Computed values

formula  symmetry  case  measured  theory  remark  result
cubic perovskite PbSnO3  Pm-3m  at 2.5 GPa  PbSnO3 (Fd-3m) at ambient pressure: volume 15.39 Å³/atom (diffraction)  r²SCAN  -  volume 13.3 A^3/atom
TiN  Fm-3m  on the lattice of HfN  -  GGA-PBE  -  mean nearest-neighbor separation 2.271 angstrom; mean bond length between the Ti site and its 6 nearest neighbours 2.271 angstrom
Y2GeSiO7  Cm  uniaxial strain ∥ [001]: +1.5%  -  r²SCAN  doubtful  hole effective mass mh* harmonically averaged over directions 3.402 m_e
SiGe  P6_3/mmc  -  -  GFN1-xTB (tight binding)  -  density of electronic states g(E) within roughly 0.2 eV on either side of the Fermi level 0.488 states/eV per atom; mean carrier speed at the Fermi energy 6.331 10⁵ m/s; energy difference ΔE with respect to the P3m1 phase 365.9 meV per atom